Calculated properties

formula	space group	system	functional	remark	result	experiment
RuY	No. 221	-	PBEsol	-	elastic stiffness coefficient c$_{44}$ 40.01 GPa; orientationally averaged unscreened plasma frequency 7.010 eV; direction-averaged ρλ 7.556 10⁻¹⁶ Ω m²; Voigt-Reuss-Hill Poisson ratio ν$_{VRH}$ 0.321; longitudinal sound velocity v$_{l}$ (polycrystalline) 4.791 km/s; transverse acoustic velocity v$_{T}$ in polycrystalline form 2.462 km/s	-
CN	Pnnm	-	r2SCAN	without LO-TO splitting	ω$_{max}$(Γ) 1351 cm-1	CN (Pbca): highest zone-centre phonon = 2340 cm⁻¹ (20 K, Raman spectroscopy)
SrAg2Al	R3m	-	MACE-MPA-0 (machine-learned potential)	-	volume per atom 26.2 Å³ per atom	-
ZnCd2HgS3Se	Pm	-	HSE12s	-	bulk modulus 60 GPa	-
Pb$_{5}$Sn$_{3}$Rh$_{4}$	No. 215	-	HSE06	doubtful	energy of mixing ΔE$_{mix}$ (reference states: RhSn$_{2}$ and RhPb$_{2}$, both in space group Fm-3m) 21.21 meV per atom	-
orthorhombic Sb2Se3	Pnma	+1% uniaxial strain along [001]	r2SCAN+D3(BJ)	-	lowest ω$_{opt}$(Γ) (< 0 if imaginary) 18.00 cm-1	-
IrMoTa$_{2}$	No. 225	-	r2SCAN	-	average DOS within approximately ±0.2 eV of the Fermi level 0.667 states/eV per atom; average Fermi velocity 4.349 10⁵ m/s	-
Pb3CdTe3S	Pmmm	-	SevenNet-l3i5 (machine-learned potential)	-	Debye temperature from elastic wave velocities 173.0 K	-
Al$_{2}$InNP$_{2}$	No. 156	-	r2SCAN	-	lowest ω$_{opt}$(Γ) (< 0 if imaginary) 78.13 cm-1	-
BaZrAs2O8	P-3m1	-	PBEsol0	-	lowest ω$_{opt}$(Γ) (< 0 if imaginary) -43.15 cm-1	-
CdAs$_{2}$	No. 98	at 1.5 GPa	PBEsol	-	arithmetic mean of the Voigt and Reuss shear moduli 20.19 GPa; VRH-averaged elastic modulus E 53.71 GPa; elastic stiffness coefficient c$_{11}$ 56.76 GPa; elastic stiffness coefficient c$_{12}$ 46.81 GPa; elastic stiffness coefficient c$_{13}$ 45.23 GPa	-
Na2InYI6	R3	-	PBEsol	-	elastic stiffness coefficient c$_{33}$ 19.92 GPa; elastic stiffness coefficient c$_{44}$ 6.56 GPa; Voigt-Reuss-Hill Poisson ratio ν$_{VRH}$ 0.353; longitudinal sound velocity v$_{l}$ (polycrystalline) 2.190 km/s; transverse acoustic velocity v$_{T}$ in polycrystalline form 1.043 km/s; Debye temperature from elastic wave velocities 102.3 K	-
Hf3Al2B4	R32	+1.6% uniaxial strain along [1-100]	PBEsol	without LO-TO splitting	ω$_{max}$(Γ) 743 cm-1	-
Al$_{2}$La$_{2}$O$_{2}$Se$_{3}$S	No. 26	-	r2SCAN+D3(BJ)	-	low-frequency dielectric constant 18.7	-
RbInF₂Cl₂	P4/mmm, #123	-	PET-MAD-S 1.6 (machine-learned potential)	-	formation energy -2.36 eV per atom	-
ScRh2PtB	P4/mmm	-	r2SCAN	-	crystal density 10.80 g/cm³; mean NN distance 2.234 angstrom; cell length a 4.127 angstrom; cell length c 4.124 angstrom; average distance from the Pt site to its 2 nearest neighbors 2.062 angstrom	-
orthorhombic SnCd$_{2}$O$_{4}$	-	+1.2% shear, axes [001] and [010]	B1WC	-	calculated energy gap 1.86 eV	-
Ag2Cu2InSn	I4mm	-	HSE06	-	formation energy 0.05 eV per atom	-
AgTi$_{4}$C$_{2}$Sb	No. 187	-	vdW-DF2	-	volume per atom 15.7 Å³ per atom	-
ordered Na$_{0.5}$Li$_{0.5}$AgSrS$_{2}$	No. 8	-	PET-OMat-S (machine-learned potential)	-	bulk modulus 47 GPa	-
Fe2CrCSn	P4/mmm	-1.5% uniaxial strain along [001]	r2SCAN	-	volume per atom 12.3 Å³ per atom	-
Zn$_{4}$BeSeTe$_{4}$	No. 44	+0.5% (100) biaxial strain	r2SCAN	-	volume per atom 26.3 Å³ per atom	-
ordered YSc$_{0.5}$In$_{0.5}$N$_{2}$	No. 25	-1.2% [001] uniaxial strain	PBEsol	-	strain energy E$_{s}$ 1.905 meV per atom; uniaxial stress (+ tensile, − compressive) -3.763 GPa	-
Zr$_{2}$Ge	No. 140	-	LDA	-	average DOS within approximately ±0.2 eV of the Fermi level 0.508 states/eV per atom	-